Simulation summary

1. zinc-blende AlAs (space group F-43m), -1% uniaxial strain along [111]: PBEsol longitudinal speed of sound in a polycrystal 5.839 km/s, transverse speed of sound in a polycrystal 3.272 km/s, elastic Debye temperature 382.9 K; vs expt.: unstrained AlAs (F-43m): longitudinal speed of sound = 5.7 km/s (approximate, derived from GaAs/AlAs superlattice line frequencies with elastic model, along growth axis, Raman folded acoustic phonons); unstrained AlAs (cubic, F-43m): Debye temperature = 417 K (300 K)
2. NaH (sodium hydride) (space group Fm-3m), at a pressure of 6 GPa: PET-OMAD-S (machine-learned potential) longitudinal speed of sound in a polycrystal 6.369 km/s, transverse speed of sound in a polycrystal 3.631 km/s, elastic Debye temperature 534.4 K
3. B2 rhodium aluminide (space group Pm-3m), at a pressure of 6 GPa: PET-OMAD-S (machine-learned potential) longitudinal speed of sound in a polycrystal 6.561 km/s, transverse speed of sound in a polycrystal 3.607 km/s, elastic Debye temperature 512.9 K
4. cubic barium metastannate, at a pressure of 20 GPa: PET-OMAD-S (machine-learned potential) longitudinal speed of sound in a polycrystal 7.177 km/s, transverse speed of sound in a polycrystal 3.990 km/s, elastic Debye temperature 567.9 K; vs expt.: BaSnO3 (Pm-3m): transverse speed of sound = 3.81 km/s (at 95% of the theoretical density, at room temperature, by ultrasonic pulse-echo, on a sintered polycrystal); BaSnO3 (cubic perovskite, Pm-3m) at ambient pressure: longitudinal speed of sound = 6150 m/s; BaSnO3 (cubic, Pm-3m) at ambient pressure: Debye temperature = 497 K (single crystal, calorimetric)
5. Cs2AgAsBr6 (space group Fm-3m): PET-OMAD-S (machine-learned potential) longitudinal speed of sound in a polycrystal 2.881 km/s, transverse speed of sound in a polycrystal 1.440 km/s, elastic Debye temperature 152.0 K
6. CsCl-type cobalt monoaluminide: MACE-MPA-0 (machine-learned potential) longitudinal speed of sound in a polycrystal 7.475 km/s, transverse speed of sound in a polycrystal 4.339 km/s, elastic Debye temperature 633.7 K; vs expt.: Debye temperature = 630 K (calorimetric, adiabatic low-temperature calorimetry)
7. zinc-blende gallium monoarsenide: PET-OMAD-S (machine-learned potential) longitudinal speed of sound in a polycrystal 4.637 km/s, transverse speed of sound in a polycrystal 2.664 km/s, elastic Debye temperature 311.1 K; vs expt.: longitudinal speed of sound = 5.24 km/s, transverse speed of sound = 3.35 km/s (single crystal, 300 K, piezoelectrically active shear mode), Debye temperature = 344 K (cubic)
8. LuHgSn (space group F-43m): PET-OMAD-S (machine-learned potential) longitudinal speed of sound in a polycrystal 2.589 km/s, transverse speed of sound in a polycrystal 0.701 km/s, elastic Debye temperature 80.39 K
9. Li8TeS3 (space group Pm-3m): PBEsol longitudinal speed of sound in a polycrystal 5.688 km/s, transverse speed of sound in a polycrystal 3.495 km/s, elastic Debye temperature 448.4 K
10. YS (space group Fm-3m), on the lattice of YSe: PET-OMat-S (machine-learned potential) longitudinal speed of sound in a polycrystal 4.198 km/s, transverse speed of sound in a polycrystal 2.107 km/s, elastic Debye temperature 243.9 K; vs expt.: YS (Fm-3m): transverse speed of sound = 3.18 km/s (from the elastic constants, on a single crystal); unstrained YS (NaCl structure, Fm-3m): Debye temperature = 387 K (from elastic constants, from measured elastic constants); unstrained YS (NaCl type, Fm-3m): longitudinal speed of sound = 5794 m/s (polycrystal)
11. In4SbN3 (space group P-43m): PET-OMAD-S (machine-learned potential) longitudinal speed of sound in a polycrystal 4.499 km/s, transverse speed of sound in a polycrystal 2.157 km/s, elastic Debye temperature 268.6 K
12. cubic gallium(III) antimonide, at a pressure of 1 GPa: PET-OMAD-S (machine-learned potential) longitudinal speed of sound in a polycrystal 3.924 km/s, transverse speed of sound in a polycrystal 2.144 km/s, elastic Debye temperature 234.6 K; vs expt.: GaSb (F-43m) at ambient pressure: longitudinal speed of sound = 4.3 km/s, transverse speed of sound = 2.52 km/s; GaSb (zincblende, F-43m) at ambient pressure: Debye temperature = 266 K (300 K)
13. diamond-cubic germanium, biaxially strained by -1.5% in the (001) plane: PBEsol longitudinal speed of sound in a polycrystal 5.095 km/s, transverse speed of sound in a polycrystal 3.022 km/s, elastic Debye temperature 353.6 K; vs expt.: unstrained Ge (3-layer polytype, Fd-3m): Debye temperature = 360 K (calorimetric, fitted where Cm = half of 3R); unstrained Ge (Fd-3m): transverse speed of sound = 3.18 km/s (298 K, quasi-isotropic); unstrained Ge (cubic, Fd-3m): longitudinal speed of sound = 5.295 km/s (0 K)
14. perovskite potassium magnesium hydride: PET-OMAD-S (machine-learned potential) longitudinal speed of sound in a polycrystal 6.667 km/s, transverse speed of sound in a polycrystal 4.262 km/s, elastic Debye temperature 599.4 K
15. rock-salt lead monoselenide, at a pressure of 4 GPa: PBEsol longitudinal speed of sound in a polycrystal 3.604 km/s, transverse speed of sound in a polycrystal 1.939 km/s, elastic Debye temperature 216.0 K; vs expt.: PbSe (Fm-3m) at ambient pressure: transverse speed of sound = 1750 m/s (300 K, ultrasonic pulse-echo), Debye temperature = 138 K (200 K, calorimetric); PbSe (NaCl type, Fm-3m) at ambient pressure: longitudinal speed of sound = 3220 m/s
16. antifluorite dimagnesium stannide (space group Fm-3m): PBEsol (remark: doubtful: differences from other cells or methods may come from unequal k-meshes, smearings or other settings) longitudinal speed of sound in a polycrystal 4.785 km/s, transverse speed of sound in a polycrystal 2.830 km/s, elastic Debye temperature 316.9 K; vs expt.: Debye temperature = 340 K (from elastic constants, from measured elastic constants)
17. MoSTe (space group F-43m): PET-OMAD-S (machine-learned potential) longitudinal speed of sound in a polycrystal 3.587 km/s, transverse speed of sound in a polycrystal 1.552 km/s, elastic Debye temperature 186.8 K
18. zinc-blende mercury(II) selenide: PBEsol longitudinal speed of sound in a polycrystal 2.975 km/s, transverse speed of sound in a polycrystal 1.344 km/s, elastic Debye temperature 146.9 K; vs expt.: Debye temperature = 151 K (from elastic constants, 10 MHz pulse-echo elastic constants)
19. pyrite-type nickel diphosphide: PET-OMAD-S (machine-learned potential) longitudinal speed of sound in a polycrystal 7.380 km/s, transverse speed of sound in a polycrystal 4.060 km/s, elastic Debye temperature 571.0 K
20. cubic stannous telluride, at a pressure of 3 GPa: PBEsol longitudinal speed of sound in a polycrystal 3.899 km/s, transverse speed of sound in a polycrystal 2.203 km/s, elastic Debye temperature 236.5 K; vs expt.: SnTe (Fm-3m) at ambient pressure: longitudinal speed of sound = 3250 m/s, or 3.25 km/s (ultrasonic pulse echo), transverse speed of sound = 1838 m/s, or 1.838 km/s, Debye temperature = 130 K (calorimetric, thermodynamic Debye temperature)
21. InAl2BN4 (space group P-42m), ε_[001] = +1%, uniaxial: PBEsol longitudinal speed of sound in a polycrystal 8.717 km/s, transverse speed of sound in a polycrystal 4.947 km/s, elastic Debye temperature 753.9 K
22. BN (boron nitride) (space group F-43m), ε_[001] = +1.2%, uniaxial: PBEsol longitudinal speed of sound in a polycrystal 15.94 km/s, transverse speed of sound in a polycrystal 10.48 km/s, elastic Debye temperature 1890 K; vs expt.: unstrained BN (zinc blende, F-43m): longitudinal speed of sound = 16000 m/s (orientational average, inelastic X-ray scattering); unstrained BN (zincblende, F-43m): transverse speed of sound = 10780 m/s (orientational average, from measured elastic moduli), Debye temperature = 1700 K (derived from infrared spectrum, infrared spectroscopy)
23. antifluorite dimagnesium silicide: PBEsol longitudinal speed of sound in a polycrystal 7.673 km/s, transverse speed of sound in a polycrystal 4.817 km/s, elastic Debye temperature 572.0 K; vs expt.: Debye temperature = 450 K (300 K)
24. SnGeO4 (space group I-4m2), biaxially strained by -3% in the (100) plane: PBEsol longitudinal speed of sound in a polycrystal 6.644 km/s, transverse speed of sound in a polycrystal 3.135 km/s, elastic Debye temperature 462.8 K
25. Na3Y2LuS6 (space group C2/m): PBEsol longitudinal speed of sound in a polycrystal 4.889 km/s, transverse speed of sound in a polycrystal 2.895 km/s, elastic Debye temperature 341.9 K
26. LiHgAs (space group F-43m): PET-OMat-S (machine-learned potential) longitudinal speed of sound in a polycrystal 3.205 km/s, transverse speed of sound in a polycrystal 1.710 km/s, elastic Debye temperature 203.6 K
27. antifluorite sodium monosulfide (space group Fm-3m): PBEsol longitudinal speed of sound in a polycrystal 5.397 km/s, transverse speed of sound in a polycrystal 3.144 km/s, elastic Debye temperature 365.8 K
28. cubic nickel diarsenide: PET-OMAD-S (machine-learned potential) longitudinal speed of sound in a polycrystal 5.114 km/s, transverse speed of sound in a polycrystal 2.687 km/s, elastic Debye temperature 358.0 K
29. fcc Ir (space group Fm-3m), at 4 GPa: PET-OMAD-S (machine-learned potential) longitudinal speed of sound in a polycrystal 5.788 km/s, transverse speed of sound in a polycrystal 3.429 km/s, elastic Debye temperature 470.4 K; vs expt.: Ir (Fm-3m) at ambient pressure: longitudinal speed of sound = 5.38 km/s (298 K), transverse speed of sound = 3.29 km/s (polycrystal), Debye temperature = 420 K (calorimetric, fit of specific heat)
30. epsilon-iron monosilicide (space group P213): PET-OMAD-S (machine-learned potential) longitudinal speed of sound in a polycrystal 7.666 km/s, transverse speed of sound in a polycrystal 4.427 km/s, elastic Debye temperature 664.8 K; vs expt.: Debye temperature = 680 K (B20, from elastic constants)
31. LiRhIn2 (space group Fm-3m): PET-OMAD-S (machine-learned potential) longitudinal speed of sound in a polycrystal 4.176 km/s, transverse speed of sound in a polycrystal 2.112 km/s, elastic Debye temperature 276.5 K
32. InAlP2 (space group P3m1), biaxially strained by +1.6% in the (0001) plane: PBEsol longitudinal speed of sound in a polycrystal 5.684 km/s, transverse speed of sound in a polycrystal 3.179 km/s, elastic Debye temperature 368.6 K